First-principles data

Formula	Symmetry	Case	Method	Remark	Result	measured
CsYLuF7	Amm2	-	SevenNet-0 (machine-learned potential)	-	Hill-averaged shear modulus GH 30.40 GPa; VRH-averaged elastic modulus E 78.90 GPa; Poisson's ratio from the Hill-averaged bulk and shear moduli 0.298; polycrystalline longitudinal sound velocity 4.615 km s⁻¹; transverse sound velocity vt of the polycrystalline aggregate 2.476 km s⁻¹; θD from elastic constants 315.6 K	-
Ba2Mg2SeS3	Pmm2, orthorhombic	+2% strain along [001], no Poisson relaxation	r2SCAN	without LO-TO splitting	highest optical phonon frequency at Γ 334 1/cm	-
KLiIn2Se4	I-4, tetragonal	-	r2SCAN	-	ε(0) 9.5	-
K3F2Cl	P-3m1, trigonal	-	B3LYP	-	computed energy band gap 6.36 eV	-
Nb5Mo3	P4/mmm, tetragonal	-	WC	-	density of states within about 0.2 eV of the Fermi energy 0.768 states/eV per atom	-
Sc2TiMgN	P4/mmm	-	HSE06	-	mean atomic volume 16.8 Å³/atom	-
In4P3As	P3m1, trigonal	+0.8% [0001] uniaxial strain	GFN1-xTB (tight binding)	-	ΔE vs. the undeformed cell 0.486 meV/atom; σ (uniaxial, tension positive) 0.739 GPa	-
HgBeZn2S2Se2	P2, monoclinic	sheared by +3% between the [001] and [010] axes	PBEsol	-	ΔE vs. the undeformed cell 2.279 meV/atom; τ 1.178 GPa	-
Pb3ZnSTe3	R3m, rhombohedral	with the lattice vectors of Hg3ZnSTe3	PBEsol	-	frequency of the lowest Γ-point optical mode (negative values denote imaginary frequencies) -49.29 1/cm	-
rhombohedral boron nitride	-	-	rev-vdW-DF2	-	mean atomic volume 8.8 Å³/atom	BN (F-43m): volume 5.91 Å³/atom (diffraction)
In3GaSeS3	Pm, monoclinic	biaxially strained by -1% in the (001) plane	LDA	-	computed lowest direct bandgap 1.597 eV	-
InBiO4	P2/c, monoclinic	-	r2SCAN	-	distance from bismuth to the closest atom in its first coordination shell 2.047 Å; maximum first-shell bond length around bismuth 2.176 Å	-
Cd4SeTe3	Pm	-	Stillinger-Weber (force field)	-	frequency of the lowest Γ-point optical mode (negative values denote imaginary frequencies) 55.87 1/cm	-
TaMnIrAl	F-43m, cubic	-	HISS	-	computed energy band gap 1.33 eV	-
HfSe	P6_3/mmc, hexagonal	-	HSE06	doubtful	density of states within about 0.2 eV of the Fermi energy 0.197 states/eV per atom; average Fermi velocity 6.192 10⁵ m/s	-
CaLa2Zn	P4mm, tetragonal	-	PET-MAD-S 1.6 (machine-learned potential)	without LO-TO splitting	highest optical phonon frequency at Γ 152 1/cm	-
trigonal barium disilicide	P-3m1, trigonal	under an applied pressure of 2 GPa	PBEsol+SOC	doubtful	average Fermi velocity 5.675 10⁵ m/s	-
GaSiCN	P3m1, trigonal	with the lattice vectors of AlSiCN	HSE06+BSE	-	index of refraction at 589 nm (excitons included) 2.551	-
Ba2Pd3P	Pmm2, orthorhombic	-	PBEsol	-	heat of formation -0.69 eV/atom	-
Li2HfN2	P-3m1, trigonal	-	LDA	-	computed lowest direct bandgap 2.629 eV	-
AgBS2	C2/c	-	PBEsol	-	average high-frequency dielectric constant 6.208; polarization-averaged long-wavelength refractive index 2.492	-
Ti2MoPd	Fm-3m, cubic	-	HSE12s	-	density of states within about 0.2 eV of the Fermi energy 0.281 states/eV per atom; average Fermi velocity 4.753 10⁵ m/s	-
CaMg2S3	Immm, orthorhombic	-	MACE-MPA-0 (machine-learned potential)	-	frequency of the lowest Γ-point optical mode (negative values denote imaginary frequencies) 118.5 1/cm	-
GeSi3C3Sn	Cm, monoclinic	-	LDA	-	heat of formation 0.32 eV/atom	-